{"compound": "ordered TiTa0.5Nb0.5Ru2", "space_group": "P4/mmm, #123", "system": "neutral niobium vacancy defect (Vac_{Nb}), 32 atoms per supercell, pure elements as reference", "method": "PBE", "formation energy E_f [eV]": 0.7}
{"compound": "ordered CuAl0.5In0.5SnO4", "space_group": "C2/m, #12", "method": "SevenNet-0 (machine-learned potential)", "bulk elastic modulus [GPa]": 128}
{"compound": "Zr2CN", "space_group": "P4/mmm, #123", "system": "neutral nitrogen antisite on the carbon site (N_{C}), 32 atoms per supercell, pure elements as reference", "method": "r2SCAN", "formation energy E_f [eV]": -1.6}
{"compound": "wurtzite indium(III) arsenide", "system": "(10-10) facet, film thickness 14.9 Å", "experiment": "InAs (wurtzite, P63mc): band gap 0.44 eV (nanostructure, 300 K, polarized photocurrent spectroscopy)", "method": "LDA", "calculated minimum vertical band gap [eV]": 0.346}